When N4Sc4Zr (space group No. 87) is calculated with r2SCAN meta-GGA, the elongation of the Wulff polyhedron is 1, the degree of flatness of the equilibrium particle shape is 1.072, the relative area of the most exposed facet family in the Wulff construction is 64 %, the mean surface energy of the equilibrium morphology is 1.46 J/m^2, the energy of formation of a 5 nm nanocrystal is -1.721 eV atom⁻¹ and the sphericity Ψ of the equilibrium particle shape is 0.82.
We ran r2SCAN meta-GGA on Sc2SnY (space group No. 63) and found that its V/N is 26.3 Å3/atom.
We ran r2SCAN meta-GGA on the (010) surface of CrB-type GaLa (space group No. 63) and found that its E_vac − E_F is 2.48 eV.
When a Mo_V center in beta-O5V2 (space group No. 11) is calculated with r²SCAN+rVV10, against HSE06's band edges, the depth of the donor charge transition level from the CBM is 0.23 eV and the depth of the defect's deepest level from the nearer band edge is 0.23 eV.
When P3SmZn3 (space group No. 194) is calculated with r2SCAN meta-GGA, the electronic contribution to the dielectric constant from r2SCAN is 12.44.
We ran r²SCAN+rVV10 on hexagonal GaTe (space group No. 194) and found that its incompressibility is 26 GPa. Measurements on GaTe (C2/m) find a bulk modulus of 30 GPa (lattice constants under pressure).
We ran r2SCAN meta-GGA on the (110) surface of FeMo11Si24 (space group No. 5) (remark: may be polar) and found that its surface energy per unit area is 1.97 J/m^2.
When MgNi24O72Sr23 (space group No. 8) is calculated with r²SCAN+U, the V/N is 12.0 Å3/atom.
When AgAlTe4Zn2 (space group No. 121) is calculated with r²SCAN+rVV10, the ρ is 5.51 g/cc, the decomposition energy (negative if stable) is 5 meV atom⁻¹ and the cohesive energy (E_coh) is 2.98 eV atom⁻¹.
We ran r²SCAN+rVV10 on Ni2Te4I (space group C2) (remark: the magnetic order is undecided) and found that its net spin moment is 0.14 μB per atom.
When B4Mg (space group No. 62) is calculated with r²SCAN+rVV10, the formation energy is -0.18 eV atom⁻¹. In the lab, B4Mg (Pnma) shows a formation enthalpy of -105.1 kJ/mol (298 K).
We ran HSE06 hybrid DFT on F2K9O32Si12Y3 (space group No. 2) and found that its theoretical E_g (direct) is 6.48 eV.